crystal & symmetry & case & functional & calculated band gap [eV] & experiment \\
\hline
MgAg2SnTeSe3 & No. 8 & - & HSE12s & 0.97 & - \\
FrAgS(010) & No. 63 & thickness t = 13.7 Å & HSE12 & 2.50 & - \\
Ba3Sr3Ca(0001) & No. 176 & thickness t = 6.9 Å & r2SCAN+SOC & 0.00 & - \\
Sc3MnS4 & No. 221 & - & HSE06 & 0.00 & - \\
V3PtN & No. 12 & - & BEEF-vdW & 0.00 & - \\
Pt3TaTeSe7 & No. 6 & - & HSE06+D3(BJ) & 0.00 & - \\
SrY2S3 & P-3m1 & - & r2SCAN & 0.00 & - \\
RbCdInBr6 & No. 149 & - & MGGAC & 3.96 & - \\
Al2MoO6(100) & No. 136 & thickness t = 6.7 Å & HSE12s & 2.14 & - \\
Ir2Cu3Al3(11-20) & No. 156 & thickness t = 4.2 Å & HSE06 & 0.00 & - \\
Mg3ZrAu2(110) & No. 26 & thickness t = 4.0 Å & HSE06 & 0.00 & - \\
Ca2MgTeS2 & No. 71 & - & HSE06 & 2.58 & - \\
AlB2 & P6/mmm & (10-11) surface, 6.1 Å film & r2SCAN+D3(BJ)-ATM & 0.00 & - \\
ScTiNi(10-10) & No. 189 & thickness t = 14.5 Å & HSE06 & 0.00 & - \\
Cu3In & P63/mmc & - & PBEsol+D3(BJ) & 0.00 & - \\
AcTlSe2 & R-3m & (11-20) surface, 11.3 Å film & HSE06 & 1.94 & - \\
BaCu2Al(10-10) & No. 194 & thickness t = 11.1 Å & r2SCAN & 0.00 & - \\
Zr3PtCu2Al3(10-10) & No. 189 & thickness t = 17.0 Å & HSE12s & 0.00 & - \\
Cu2ZrSSeTe(001) & No. 12 & thickness t = 21.1 Å & HSEsol & 0.95 & - \\
PdCu3(100) & No. 139 & thickness t = 7.4 Å & PBEsol & 0.00 & bulk PdCu3 (Fm-3m): band gap = 0 eV (a metal, no gap) \\
TiRhAs(10-10) & No. 189 & thickness t = 16.7 Å & HSE06 & 0.00 & - \\
CaLaNi4Ge2(11-20) & No. 187 & thickness t = 8.1 Å & HSEsol & 0.00 & - \\
In3Ga2PSb4(11-20) & No. 160 & thickness t = 4.4 Å & HSE06 & 1.78 & - \\
Rb2GeClBr3(100) & No. 71 & thickness t = 7.8 Å & PBEsol+D3(BJ) & 1.55 & - \\
Ag2GaS3 & Cc & - & HSE06 & 0.00 & - \\
chalcopyrite CuBSe2 & I-42d & - & rSCAN & 1.72 & - \\
zinc metasilicate(100) & No. 62 & thickness t = 9.8 Å & HSE06 & 4.34 & - \\
CdHgTe2 & I-42d & - & HSE06 & 0.69 & - \\
Sr2La2MgIn3 & No. 160 & - & vdW-DF-cx & 0.00 & - \\
VW8Mo4(10-11) & No. 166 & thickness t = 11.4 Å & HSE06 & 0.00 & - \\
WMoS4 & Pc & - & MS-PBEl & 1.24 & WMoS4 (alloy, P63/mmc): band gap = 1.4 eV (photoluminescence at ambient conditions) \\
HfZr2S6 & No. 162 & 2D sheet, 2L & HSE06+D3 & 1.97 & - \\